Compound	Space group	Case	measured	Theory	Remark	Result
Al4InP5	R3m	at 3 GPa	-	PBEsol	-	lowest optical phonon at the zone centre (negative if imaginary) 48.38 cm⁻¹
Au3CdY4	P4/mmm	-	-	AM05	-	density of states within about 0.2 eV of the Fermi level 0.706 states/eV per atom
Cd4Hg2S3Se2Te	Cm	-	-	r2SCAN	-	formation energy -0.5 eV/atom
InPPt5	P4/mmm	using the Pt5AlP cell parameters	-	r2SCAN	-	calculated band gap 0.0 eV
NiCo2GeSi2	P4mm	on the lattice of RuCo2GeSi2	-	LDA+SOC	-	net magnetic moment 0.0 μB/atom
Bi2Te3	I41md	-	Bi2Te3 (R-3m): volume 33.95 Å³/atom (diffraction)	PET-OMat-S (machine-learned potential)	-	volume 41 Å³/atom
O4W2Zn	Fd-3m	-	-	PBEsol	-	volume 11 Å³/atom
C2HfTiW	R3m	-	-	HSEsol	-	calculated band gap 0.0 eV
AgRhVW	Pmmm	-	-	PBEsol	-	density 12.83 g/cm³; mean distance to the nearest neighbour 2.682 Å; lattice constant a 3.692 Å; lattice constant b 3.890 Å; lattice constant c 4.016 Å; mean distance from the Ag site to its 12 nearest neighbours 2.735 Å
TiHfZn4	F-43m	-	-	r2SCAN	-	density 8.732 g/cm³; mean distance to the nearest neighbour 2.685 Å; lattice constant a 7.186 Å; mean distance from the Hf site to its 16 nearest neighbours 3.013 Å
C2SSe2Ta4Te	Cm	-	-	LDA	-	density of states within about 0.4 eV of the Fermi level 0.224 states/eV per atom
As4Mo2TaW	Pmm2	-	-	PET-MAD-S 1.6 (machine-learned potential)	-	bulk modulus 179 GPa
As3BGa3N	Pmm2	-	-	PET-OMat-S (machine-learned potential)	-	formation energy -0.1 eV/atom
Al2Ca2S2Se3	P-3m1	-	-	rVV10	-	bulk modulus 38 GPa
K2GaAlO4	P2/m	-	-	PBEsol	without LO-TO splitting	highest zone-center phonon frequency 569 cm-1
GeMg4O8Si	I-4	-	-	HSE06	-	calculated band gap 5.6 eV
BaNi2Si	Pmmn	-	-	r2SCAN	-	volume 20 Å³/atom
ilmenite-type magnesium titanate	-	-	volume 10.25 Å³/atom (diffraction)	BEEF-vdW	-	volume 11 Å³/atom
CuSnBi	P63mc	-	-	PBEsol	-	density of states within about 0.2 eV of the Fermi level 0.410 states/eV per atom
In3AlP2Sb2	Cm	-	-	r2SCAN	-	hole mass (harmonic mean over directions) 0.126 m_e
Al3CoTi2	R-3m	at 8 GPa	-	r2SCAN	without LO-TO splitting	highest zone-center phonon frequency 591 cm-1
F6GaV	R-3	+0.75% biaxial strain parallel to (0001)	-	MS2	-	largest spin moment on one atom 1.817 μB
AgAs2Ga3S2	P-4m2	-	-	optB88-vdW	without LO-TO splitting	highest zone-center phonon frequency 338 cm-1
Lu2MgO4	Imma	-	-	HSE06	-	calculated band gap 5.2 eV